Simulation summary

alpha-SnS (110) (space group Pnma), film 5.7 angstroms in thickness by PBE => ionisation energy 5.30 eV [lab value: SnS (Pnma): ionisation energy = 4.71 eV (single crystal, 300 K, XPS)]
TiVO4 (space group P-421m), (100) surface, 6.8 Å film by vdW-DF-cx => largest on-site spin moment 1.420 Bohr magnetons
trigonal HfSSe (space group P3m1), isolated sheet, 1-layer slab by LDA => formation energy from the elements -1.47 eV per atom
hcp Cd (0001), film 15.9 angstroms in thickness by r2SCAN (remark: doubtful: it includes the strain energy of another functional's geometry) => surface energy γ 0.24 J m⁻² [lab value: Cd (phase not stated): mean surface energy = 0.67 J/m² (573 K)]
tetragonal Bi₂O₂Se (101) (space group I4/mmm), film 7.5 angstroms in thickness by PBE => surface energy γ 0.32 J m⁻²
orthorhombic ThReB₄ (space group Cmmm), Fe incorporated on the Re sublattice (FeRe), 1/4 substitution by PBEsol => D(E) averaged from about 0.4 eV below to about 0.4 eV above E_F 0.344 states/eV per atom, total spin moment m_s of the cell 0.001 Bohr magnetons, largest on-site spin moment 0.001 Bohr magnetons
HfZrVN3 (space group P3m1), W substituting for Zr, 1 in 4 by vdW-DF-cx (remark: doubtful: it includes the strain energy of another functional's geometry) => substitution energy 3.35 eV
hexagonal PbHCl (space group P6₃/mmc), neutral Cl vacancy (VCl), 24-atom supercell, referenced to the pure elements by PBEsol => E_f 2.94 eV
trigonal ZrTe₂ (space group P3̄m1), isolated sheet, 1-layer slab by LDA (remark: doubtful: it includes the strain energy of another functional's geometry) => formation energy from the elements -0.80 eV per atom
monoclinic WSeS (space group C2/m), Te incorporated on the Se sublattice (TeSe) (site 1 of 2), 1/8 substitution by r2SCAN => calculated maximum bandgap in the neighbourhood of the Fermi energy 1.100 eV, calculated occupied-unoccupied gap 1.100 eV [lab value: WSeS (P3m1): optical gap = 1.89 eV (film, 1 layer, 4 K, reflectance contrast and photoluminescence)]
WC-type MoP (112̄0), film 11.2 angstroms in thickness by SevenNet-l3i5 (machine-learned potential) => surface energy γ 1.70 J m⁻²
monoclinic ordered Hf₀.₅Zr₀.₅O₂ (space group Pc) by PBE (remark: doubtful: it includes the strain energy of another functional's geometry) => formation energy from the elements -3.48 eV per atom
orthorhombic PtNiAl₂ (110) (space group Pmmm), film 10.6 angstroms in thickness by r2SCAN (remark: doubtful) => D(E) averaged from about 0.2 eV below to about 0.2 eV above E_F 0.395 states/eV per atom
B20 PtAl (space group P213) by PBEsol => D(E) averaged from about 0.2 eV below to about 0.2 eV above E_F 0.211 states/eV per atom
trigonal BaGa₃Sn₂ (space group P3̄m1) by PBEsol (remark: doubtful) => D(E) averaged from about 0.4 eV below to about 0.4 eV above E_F 0.397 states/eV per atom
orthorhombic Sb₂Se₃ (space group Pnma), isolated sheet, 2 monolayers by PBE+D3(BJ) => ionisation energy 4.96 eV [lab value: Sb2Se3 (orthorhombic, Pbnm setting, Pnma): ionisation energy = 5.13 eV ((100) face, XPS valence band edge and secondary electron cut-off)]
trigonal YAlInN₃ (112̄0) (space group P3m1), film 4.8 angstroms in thickness by PBE => electron affinity χ 3.42 eV
rhombohedral ordered HgS₀.₂Se₀.₈ (space group R3m) by PET-MAD-S 1.6 (machine-learned potential) => formation energy from the elements -0.25 eV per atom
tetragonal K₂NiO₂ (space group I4/mmm), P incorporated on the O sublattice (PO), biaxial ε_∥ = -1% on (001), doping level 1/10 by PBEsol => unit-cell parameter a 3.879 Å, cell length c 13.07 Å, mean separation between the doped site and its nearest neighbour (NN) 1.987 Å, relative variation of the volume per atom 3.000 %
B20 CrSi (001), film 4.5 angstroms in thickness by PBEsol (remark: doubtful) => surface energy γ 2.13 J m⁻²
cubic LaB₁₂ (001) (space group Fm3̄m), film 11.4 angstroms in thickness by r2SCAN (remark: doubtful: it includes the strain energy of another functional's geometry) => surface energy γ 3.37 J m⁻²
Al₆Te₃Se₂S, isolated sheet by MACE-MPA-0 (machine-learned potential) => formation energy from the elements -0.55 eV per atom
orthorhombic CaMgF₄ (space group Pmmn) by PBE => volume 12.2 Å³/atom
orthorhombic AgCuAl₂ (110) (space group Pmmm), film 6.1 angstroms in thickness by LDA => D(E) averaged from about 0.2 eV below to about 0.2 eV above E_F 0.348 states/eV per atom